DFT results

formula & symmetry & system & observed & theory & remark & atomic volume [Å³ per atom] \\
\hline
hexagonal TiReS$_4$ & P$\bar{6}$m2, hexagonal & - & - & PBEsol+D3(BJ)-ATM & - & 16.7 \\
CuBiH4 & Cmmm & at 2 GPa & - & LDA & - & 10.2 \\
baddeleyite-type NbNO & P2$_1$/c, monoclinic & - & volume = 10.65 Å³/atom (diffraction) & PBEsol & - & 10.5 \\
rhombohedral ordered Mg$_3$Sb$_{1.5}$As$_{0.5}$ & R$\bar{3}$m, rhombohedral & - & - & TPSS & - & 27.9 \\
NbV3O8 & Cmmm & - & - & PBE & - & 10.5 \\
tetragonal NiIn$_3$ & P4/mmm, tetragonal & - & - & PBE & - & 21.5 \\
cubic K$_2$SeBr$_6$ (potassium hexabromoselenate) & Fm$\bar{3}$m, cubic & ε_[111] = +1%, uniaxial & unstrained K2SeBr6 (Fm-3m): volume = 30.91 Å³/atom (diffraction) & r²SCAN & - & 32.2 \\
WRu & P4/mmm & - & - & PET-MAD-S 1.6 (machine-learned potential) & - & 14.8 \\
trigonal Al$_3$NPAs & P3m1, trigonal & ε_[0001] = -1.2%, uniaxial & - & PBEsol & - & 17.4 \\
hexagonal Ru$_2$B$_3$ & P6$_3$/mmc, hexagonal & - & volume = 9.36 Å³/atom (diffraction) & PET-OMat-S (machine-learned potential) & - & 9.5 \\
TiNb3O8 & Immm & at 16 GPa & - & PBEsol & - & 10.7 \\
LiGaTe2 & R3m & - & - & optB88-vdW & - & 30.1 \\
NaZnHBr2 & Pmmm & at 10 GPa & - & PBEsol & - & 16.3 \\
hexagonal ordered W$_{0.5}$Mo$_{0.5}$C & P6$_3$/mmc, hexagonal & ε$_{biax}$ = +1.5% in the (0001) plane & - & PET-OMat-S (machine-learned potential) & - & 10.8 \\
orthorhombic Cs$_2$Cd$_2$Cl$_3$Br$_3$ & Pmm2, orthorhombic & - & - & r²SCAN & - & 31.6 \\
dolomite-type MgCdC$_2$O$_6$ & - & - & volume = 10.30 Å³/atom (diffraction) & MACE-MPA-0 (machine-learned potential) & - & 10.7 \\
HfTa3C4 & Pm-3m & +2% biaxial strain in the (111) plane & - & SevenNet-0 (machine-learned potential) & - & 11.7 \\
monoclinic K$_2$Co$_2$F$_7$ & C2, monoclinic & - & - & PBE+U & - & 14.9 \\
trigonal Na$_2$AgI$_3$ & P$\bar{3}$m1, trigonal & - & - & LDA & - & 29.0 \\
monoclinic ZrCl$_4$ (zirconium tetrachloride) & P2/c, monoclinic & - & volume = 27.82 Å³/atom (diffraction) & r²SCAN+D3(BJ) & - & 27.3 \\
β-copper(II) pyrophosphate & C2/m, monoclinic & at 6 GPa & Cu2P2O7 (C2/m) at ambient pressure: volume = 10.91 Å³/atom (diffraction) & PBE & doubtful & 10.8 \\
monoclinic ordered Sn$_{0.5}$Si$_{0.5}$O$_2$ & P2, monoclinic & - & - & PBE & - & 14.7 \\
monoclinic NaHTeO$_4$ & P2$_1$/c, monoclinic & - & - & r²SCAN & - & 13.4 \\
trigonal Hf$_2$Si$_4$C$_3$Ge$_3$ & P3m1, trigonal & - & - & PBEsol & - & 17.3 \\